First-principles data

Calculations on Y3LaSe4 (space group Pm-3m) with DFT (LDA) yield an atomic volume of 23.7 Å³ per atom.

Calculations on Ti5HfN6 (space group C2/m) with MACE-MPA-0 (machine-learned potential) yield an atomic volume of 10.0 Å³ per atom.

Calculations on AuCoSi4 (space group R-3m) with PET-OMat-S (machine-learned potential) yield an atomic volume of 15.3 Å³ per atom.

Calculations on NbB (space group I4/mmm) with PET-OMat-S (machine-learned potential) yield an atomic volume of 12.4 Å³ per atom. As measured, NbB (Cmcm) has a volume of 11.39 Å³/atom (diffraction).

With DFT-PBEsol, we obtain for C40 TaGe2 an atomic volume of 15.8 Å³ per atom. In experiments on it, the volume is 15.79 Å³/atom (diffraction).

Calculations on WHfN2 (space group P-6) with DFT-PBE yield an atomic volume of 11.7 Å³ per atom.

Calculations on ordered Si0.5Ge0.5 (space group P63/mmc) with SevenNet-0 (machine-learned potential) yield an atomic volume of 21.9 Å³ per atom.

With PET-OMAD-S (machine-learned potential), we obtain for SiGe2N4 (space group Imma) an atomic volume of 9.4 Å³ per atom.

With PET-OMAD-S (machine-learned potential), we obtain for Ta3CN2 (space group Amm2) an atomic volume of 11.5 Å³ per atom.

With MACE-MPA-0 (machine-learned potential), we obtain for CdBeO2 (space group Pmn21) an atomic volume of 10.7 Å³ per atom.

Calculations on RuAg (space group P-6m2) with DFT-PBEsol yield an atomic volume of 14.9 Å³ per atom.

With rigid-ion Morse (force field), we obtain for TiO2(B) (remark: doubtful: it relaxed to a cell whose proportions differ from the given one's by over 8%) an atomic volume of 12.3 Å³ per atom. When TiO2 (P42/mnm) is measured, the volume is 10.41 Å³/atom (diffraction).

Calculations on NiPdSi2 (space group P21/m) with DFT-PBE yield an atomic volume of 13.8 Å³ per atom.

With DFT-PBE, we obtain for L12 Pt3Zn an atomic volume of 15.1 Å³ per atom. In experiments on Pt3Zn (Pm-3m), the volume is 14.75 Å³/atom (diffraction).

With MACE-MPA-0 (machine-learned potential), we obtain for Re (space group P63/mmc) an atomic volume of 15.2 Å³ per atom.

With DFT (LDA), we obtain for β-tridymite SiO2 (space group P63/mmc) an atomic volume of 17.0 Å³ per atom. As measured, SiO2 (P63/mmc) has a volume of 15.23 Å³/atom (diffraction).